DFT results

According to r2SCAN, cubic CaHgZrF6 (calcium mercury zirconium fluoride) in F-43m, #216 has a mean atomic volume of 18.2 Å³/atom.
At the r2SCAN+rVV10 level, InF3 in R-3c shows a mean atomic volume of 14.0 Å³/atom. Experiment gives it a volume of 15.19 Å³/atom (diffraction).
At the optB86b-vdW level, AgNO2 in Imm2 shows a mean atomic volume of 13.5 Å³/atom. In the lab, AgNO2 (Imm2) shows a volume of 14.10 Å³/atom (diffraction).
At the PBE level, cubic LiMgAuGe (lithium magnesium gold germanide) in F-43m, #216 shows a mean atomic volume of 16.8 Å³/atom.
At the HSE06 level, tetragonal CaPr2S4 (calcium praseodymium sulfide) in I-42d, #122 shows a mean atomic volume of 22.8 Å³/atom.
According to r2SCAN+rVV10, triclinic As2 K5 N9 O4 in P1, #1 has a mean atomic volume of 17.2 Å³/atom.
At the PBE level, hexagonal CsMo3Se3 (cesium molybdenum selenide) in P6_3/m, #176 shows a mean atomic volume of 27.1 Å³/atom.
At the r2SCAN level, trigonal H1 Sb1 Sr1 Zn1 in P3m1, #156 shows a mean atomic volume of 21.4 Å³/atom.
According to PBE, Ca2CuAlSi2 in Pmmn has a mean atomic volume of 21.2 Å³/atom.
According to optB86b-vdW, orthorhombic SnBr2 (tin bromide) in Pnma, #62 has a mean atomic volume of 30.3 Å³/atom.
According to r2SCAN+U, monoclinic CaLaV2O6 (calcium lanthanum vanadium oxide) in P2_1, #4 has a mean atomic volume of 11.5 Å³/atom.
At the HSEsol level, monoclinic CsBaBr3 (cesium barium bromide) in C2/m, #12 shows a mean atomic volume of 41.1 Å³/atom.
According to PBE, YbCu4In in F-43m has a mean atomic volume of 15.9 Å³/atom. When it is measured, the volume is 15.28 Å³/atom (diffraction).
According to r2SCAN, tetragonal Br2 O1 Si1 in P-4, #81 has a mean atomic volume of 32.8 Å³/atom.
At the r2SCAN level, cubic HgCr2O4 (mercury chromium oxide) in Fd-3m, #227 shows a mean atomic volume of 11.7 Å³/atom. When it is measured, the volume is 11.53 Å³/atom (293 K, diffraction).
According to r2SCAN+U+rVV10, TlFeBr3 in Pnma has a mean atomic volume of 27.5 Å³/atom.
At the r2SCAN level, Na2MnSe4 in I-42d shows a mean atomic volume of 26.3 Å³/atom.
According to r2SCAN, orthorhombic LiBaSb (lithium barium antimonide) in Pnma, #62 has a mean atomic volume of 31.0 Å³/atom. Experimentally, LiBaSb (P63/mmc) has a volume of 31.22 Å³/atom (293 K, diffraction).
According to r2SCAN, tetragonal KCaOsO4 (potassium calcium osmium oxide) in P4/nmm, #129 has a mean atomic volume of 13.6 Å³/atom.
According to r2SCAN+rVV10, tetragonal LiGaS2 (lithium gallium sulfide) in I-42d, #122 has a mean atomic volume of 19.7 Å³/atom. Experiment gives LiGaS2 (Pna21) a volume of 20.01 Å³/atom (diffraction).
At the r2SCAN+rVV10 level, monoclinic K2(HF)4F2·H2O in C2, #5 shows a mean atomic volume of 12.3 Å³/atom.
According to PBE, tetragonal Cs2AuSn intermetallic in I-42m, #121 has a mean atomic volume of 54.9 Å³/atom.
At the r2SCAN+U level, orthorhombic Fe2 Li1 O6 Sb1 in Fdd2, #43 shows a mean atomic volume of 10.8 Å³/atom.
At the r2SCAN level, NaSH in R3m shows a mean atomic volume of 16.9 Å³/atom.